First-principles data

InZnIO₆ in P312; HSE06; calculated bandgap energy 2.40 eV
Bi₂Ca₄Te in Cc; HSE06; calculated E_g (direct) 1.63 eV
Cu, (311) face; r2SCAN; surface energy σ 1.84 J m⁻² [lab value: Cu (Fm-3m): mean surface energy = 1.67 J/m²]
Be₃AuPt₂Rh₄ in P4mm; PBEsol; net magnetic moment μ 0.00 μ_B/atom
TiNaKO₃ in C2/c; r2SCAN; net magnetic moment μ 0.00 μ_B/atom
Al₆ThTb₂ in I4₁/amd; r2SCAN; volume per atom 20.8 Å³ per atom
LuCo2Tl in Pmma; r2SCAN; ΔE_f -0.14 eV/atom
CsPt2As2 in I4/mmm; r²SCAN+rVV10; volume per atom 25.4 Å³ per atom
RuAcGe in P4/nmm; r2SCAN; ρ 9.24 g cm⁻³; cohesive energy of the solid 5.22 eV/atom; DOS at E_F 0.701 per eV per atom
Bi₂YO₄Cl in P4/mmm; r²SCAN+D4; volume per atom 16.5 Å³ per atom [lab value: volume = 16.46 Å³/atom (diffraction)]
Ba₂ScO₅B in Pnma; NEVPT2; E(⁴T_2) of Cr³⁺ 1.85 eV; ⁴A2→⁴T1(F) transition energy of Cr³⁺ 2.85 eV
CuKSe in P6₃/mmc; r2SCAN; ΔE_f -0.81 eV/atom
SnS doped to 10^18.82 cm⁻³ with lithium and grown at 350 °C with the anion chemical potential a fraction 1 of the way from the anion-poor to the anion-rich limit; r²SCAN; log10 of the free hole concentration p in cm⁻³ 19.64; chemical-potential supersaturation -0.312 eV
2H-WS₂ in P6₃/mmc; DD-r²SCANH with spin-orbit coupling; calculated bandgap energy 1.52 eV [lab value: band gap = 1.4 eV (layered van der Waals crystal, 300 K, ionic liquid-gated ambipolar transistor transfer curves)]
Ca in 30 nm of Ga19In17N36; HSE06 multiphonon and radiative capture coefficients in Shockley-Read-Hall statistics; log10 of the SRH recombination lifetime -6.00 s
RbBa₃N₃Te₃ in P2/m, interstitial hydrogen atom; the study of a defect (r²SCAN, against HSE06's band edges); formation energy of H_i⁺ at the VBM 0.76 eV; energy of formation of the defect with the Fermi energy at the gap centre, in the growth limit that favours it 1.95 eV